| Formula | Space group | System | Theory | Remark | Result | measured |
|---|---|---|---|---|---|---|
| m-hafnium dioxide | - | vacancy–fluorine defect pair (V$_\text{O}$–F$_\text{O}$), at O sites with 3 Hf neighbors (average 2.08 Å) and 3 Hf neighbors (average 2.08 Å), spin moment 0 μB in the +3 charge state and 1 μB in the +2 charge state | HISS | the pair isn't bound at some charges; such values missed their lab check | relaxation energy in charge state +3, from the equilibrium geometry of charge state +2 1.40 eV; S$_{HR}$ in charge state +3, from the geometry of charge state +2 46; effective phonon energy ħΩ in charge state +3, along the +3/+2 configuration coordinate 26 meV; relaxation energy in charge state +2, from the equilibrium geometry of charge state +3 1.40 eV; S$_{HR}$ in charge state +2, from the geometry of charge state +3 45; effective phonon energy ħΩ in charge state +2, along the +3/+2 configuration coordinate 27 meV | - |
| Ru(0001) with one hcp-bound O atom per four top-layer Ru atoms (2×2 periodicity) | - | Cl atom (bonded to 3 Ru of the surface) of the adsorbed product of the step HfCl4 → HfCl3* + Cl*, 0.99 nm⁻² coverage | r²SCAN ΔSCF on r²SCAN+rVV10 geometries | its lab check passed, but had no case like this; the product may have lower forms | E$_B$(Cl 2p3/2) (E$_F$ = 0, calibrated to one experimental line) 198.47 eV | - |
| amorphous SiO$_2$ with a surface Si-CH$_3$ density of 4.1 nm⁻² | - | etch step (*O)3Si(CH3) + HCl(g) → (*O)2SiCl(CH3) + *OH (HCl breaking the Si-O back bond), initial d(Si-O) = 1.62, 1.64, 1.67 Å and d(Si-C) = 1.85 Å at the reacting Si, 1.62 Å bond broken, cell area 1.45 nm² | r²SCAN+rVV10 | may include the release of crowding strain; one patch of a glass that a learned potential made; one site of one small amorphous model | new Si-Cl bond length in the product 2.04 Å; new O-H bond length in the product 0.96 Å | - |
| VBr$_2$ (vanadium dibromide) | #12 | - | r²SCAN+rVV10//rev-vdW-DF2 | not checked against measurements; open d shells are described poorly without a U | formation free energy at 200 °C including harmonic vibrational contributions, with solid V and Br$_2$ gas at 1 bar as reference states -1.220 eV per atom; formation free energy at 300 °C including harmonic vibrational contributions, with solid V and Br$_2$ gas at 1 bar as reference states -1.165 eV per atom; formation free energy at 400 °C including harmonic vibrational contributions, with solid V and Br$_2$ gas at 1 bar as reference states -1.112 eV per atom | - |
| SiH$_3$SiH$_2$ on tetragonal WSi$_2$(112) with Si termination | - | - | rev-vdW-DF2 | - | shortest bond between an Si atom of the adsorbate and an Si atom of the surface 2.35 Å; length of the Si–H bond in the adsorbed state 1.50 Å; silicon–silicon bond length in the adsorbate 2.35 Å | - |
| amorphous InGaZnO4 (cooled at 270 K/ps) | - | Ga atom (bonded to 4 O; 3.14 Å from the defect) at interstitial H (charge +1; as a hydroxyl; nearest metals Zn at 2.6 Å, Zn at 2.6 Å, Zn at 2.7 Å, In at 2.9 Å and Ga at 3.1 Å) | r2SCAN meta-GGA | such values missed their lab check; a learned potential made the glass | ⁷¹Ga quadrupolar coupling constant C_Q -23.8 MHz; quadrupole asymmetry parameter η 0.25 | - |
| one Au adatom on free-standing monolayer h-BN with a tetravacancy (one N and its three neighbours removed) with O substituted at all 6 rim sites | - | adsorbed state, 68-atom supercell of the sheet | r²SCAN+rVV10 | - | top filled electronic level, measured from the vacuum level on the side where the atom sits -4.94 eV; E$_{LUMO}$ − E$_{vac}$ (atom side) -3.68 eV | - |
| SiCl4 adsorbed on bare monoclinic ZrO2(001) | - | coverage 0.93 per nm², intact | r²SCAN+rVV10 in VASP | not checked against measurements; the surface is metastable, as it has a lower form; at best metastable, as a reacted form is lower in r2SCAN+rVV10 | adsorption energy, defined as E(adsorbate/surface) − E(surface) − E(free adsorbate) -1.75 eV | - |
| As replacing Si at the coincidence heterointerface of CoSi(001) in the B20 structure and the Ti-terminated (111) face of TiN | - | A = 1.15 nm² per solute, coincidence lattice of 6:15 surface meshes, azimuthal rotation 0°, TiN strained by 1.5% and -2.4% | r2SCAN meta-GGA | not checked against measurements; an idealized interface, with no sites tried inside the TiN; the host has moments that may be an artifact; the interface was relaxed in a higher electronic state; the conductor would break within itself first | free-surface segregation energy E$_{seg}$^FS (solute on the TiN fracture surface, referenced to a substitutional site in bulk CoSi, negative if bound) -1.51 eV | - |
| C adatom layer on CoAl(110) terminated by both Al and Co atoms | - | supercell area of 0.91 nm² | rev-vdW-DF2 | not checked against measurements; the program warned about an electronic state | E$_f$ per adsorbate at 8.8 nm⁻² (average, referenced to CH$_4$(g) and H$_2$(g)) 2.42 eV | - |
| LiRuIn$_2$ | #225 | - | r2SCAN meta-GGA | - | cell parameter a 6.4656 Å | a = 6.439 Å (diffraction) |
| In$_2$O$_3$ with an amorphous structure | - | In atom (with a share of the trapped electrons; neighbours O at 2.07, 2.12, 2.20, 2.39 and 2.51 Å; nearest metal In at 2.87 Å; 1.84 Å from the defect) at an O vacancy (charge 0; the missing O was bonded to 4 In; nearest metals In at 1.6 Å, In at 1.8 Å, In at 2.2 Å, In at 2.5 Å and In at 3.6 Å) | r2SCAN meta-GGA | not checked against measurements; a learned potential made the glass; with the core hole its sign may differ | initial-state indium 1s core-electron binding energy minus its mean value in the film without defects 0.25 eV; initial-state In 1s core-level binding energy shift relative to the same atom in the defect-free structure 0.20 eV | - |
| gas-phase reaction MgCp2(CO) → MgCp2 + CO | - | - | r²SCAN-D4//PBE0-D3(BJ) | not checked against measurements; a ligand is only loosely held | bond dissociation enthalpy at 298 K 5.2 kJ/mol | - |
| amorphous TiO$_2$ surface with an OH density of 4.1 nm⁻² | - | tricarbonyl(trimethylenemethane)ruthenium adsorbed on a full inhibitor layer of ethanol (bound by EtOH + OH* → C2H5O* + H2O; 4.1 per nm²), surface cell area 1.46 nm² | optB88-vdW//r²SCAN+rVV10 | not checked against measurements; one patch of a glass that a learned potential made | molecular ΔE$_{ads}$ (negative for binding) -0.85 eV | - |
| gaseous [InH2F]2 | - | - | PBE0-D3(BJ) | - | molecular dipole moment 0.01 D; highest occupied molecular orbital (HOMO) energy -8.55 eV; calculated HOMO–LUMO gap 7.44 eV; zero-point vibrational energy 77.7 kJ/mol; standard molar entropy at 298 K 360 J/(mol K); harmonic frequency of the mode with the highest IR intensity 1901 cm-1 | - |
| reaction (Cp)* → cyclo[CCHCHCHCH]* + H* on Si-terminated ZrSi2(021) (axes c < a < b) | - | - | RPBE//rev-vdW-DF2 | not checked against measurements | energy of reaction with all species adsorbed separately -0.41 eV | - |